Simulation summary

zinc-blende ZnSe (F-43m), on the r2SCAN structure; PBE0; calculated least direct gap: 3.04 eV [experiment: band gap 2.82 eV]
CsTbCdSe3 (Cmcm); PBE0 (remark: 4f levels left out); calculated least direct gap: 3.72 eV [experiment: band gap 2.67 eV (single crystal, (010) face)]
zincite (ZnO), on the r2SCAN structure; B3LYP; calculated least direct gap: 2.88 eV [experiment: band gap 3.3 eV (hexagonal)]
Pb<sub>2</sub>O<sub>3</sub> (lead oxide) (P2<sub>1</sub>/c, No. 14); rVV10; calculated least direct gap: 1.00 eV
Sm<sub>2</sub>Ti<sub>2</sub>O<sub>5</sub>S<sub>2</sub> (I4/mmm, No. 139); r²SCAN0 (remark: 4f levels left out); calculated least direct gap: 2.96 eV [experiment: band gap 2.0 eV]
rock-salt SrSe (Fm-3m, No. 225), on the r2SCAN+rVV10 structure; HSE06; calculated least direct gap: 3.71 eV [experiment: smallest direct gap 4.47 eV (NaCl type, single crystal, 2 K, direct gap at X point)]
monoclinic WO<sub>2</sub>; B3LYP; calculated least direct gap: 0.75 eV
MgS (magnesium sulfide) (F-43m, No. 216); r²SCANh; calculated least direct gap: 4.73 eV
double perovskite Sr<sub>2</sub>CaWO<sub>6</sub> (P2<sub>1</sub>/c, No. 14); HSE06+D3; calculated least direct gap: 4.81 eV [experiment: band gap 3.6 eV (powder, diffuse reflectance)]
CoTiO3 (R-3); HSE06+D3 (remark: D3 may have made this false); calculated least direct gap: 3.72 eV
KY(TeO<sub>3</sub>)<sub>2</sub> (Pnma, No. 62), on the r2SCAN structure; GLLB-SC; calculated least direct gap: 5.12 eV
alpha-Zn<sub>3</sub>P<sub>2</sub>, on the r2SCAN structure; mBJ; calculated least direct gap: 1.24 eV [experiment: band gap 1.5 eV (tetragonal, direct)]
EuGa2Se4 (Fddd); RPBE; calculated least direct gap: 0.32 eV
cooperite (PtS); optB88-vdW; calculated least direct gap: 0.34 eV [experiment: optical gap 0.8 eV (300 K, direct)]
BaCrO<sub>4</sub> (barium chromium oxide) (Pnma, No. 62), on the r2SCAN structure; HISS; calculated least direct gap: 5.03 eV [experiment: band gap 2.6 eV]
CsTa3O6(SeO3)2 (No. 164), based on the r2SCAN crystal structure; G0W0@PBE; calculated least direct gap: 4.53 eV